Simulation summary

Within PET-OMat-S (machine-learned potential), MnCrTi2O6 [R3] (remark: not the ground state) is found to have a volume per atom of 11.1 Å^3/atom.
Within DFT (PBEsol), rock-salt PbSe [Fm-3m] is found to have a volume per atom of 28.3 Å^3/atom. Experiment gives PbSe (Fm-3m) a volume of 28.67 Å³/atom (298 K, diffraction).
Ta3MoO6 [R3] (+1% uniaxial strain along [0001]) was studied in PET-MAD-S 1.6 (machine-learned potential), where its volume per atom equals 11.3 Å^3/atom.
Y2Al3BN6 [Cm] (at 4.5 GPa) was studied in DFT (PBE), where its volume per atom equals 12.0 Å^3/atom.
Ga2NP [P3m1] was studied in MACE-MPA-0 (machine-learned potential), where its volume per atom equals 16.1 Å^3/atom.
Within revPBE, body-centered cubic Mo is found to have a volume per atom of 15.9 Å^3/atom. Measurements on it find a volume of 15.57 Å³/atom (diffraction).
EuNb2O6 [P4/mmm] (-2% uniaxial strain along [001]) was studied in DFT (PBEsol), where its volume per atom equals 13.4 Å^3/atom.
Within DFT-LDA, InCuAl2O4 [P-6m2] is found to have a volume per atom of 10.5 Å^3/atom.
h-BN [P6_3/mmc] was studied in DFT-LDA, where its volume per atom equals 8.5 Å^3/atom. Experiment gives it a volume of 9.04 Å³/atom (diffraction).
Within DFT (PBEsol), Ba2ZrSnO6 [Fm-3m] (at 2 GPa) is found to have a volume per atom of 14.1 Å^3/atom.
CrNbO4 [I-4m2] was studied in MACE-MPA-0 (machine-learned potential), where its volume per atom equals 12.6 Å^3/atom.
Within DFT (PBE), AlN [F-43m] (+1% biaxial strain in the (111) plane) is found to have a volume per atom of 10.9 Å^3/atom. Measurements on unstrained AlN (P63mc) find a volume of 10.43 Å³/atom (diffraction).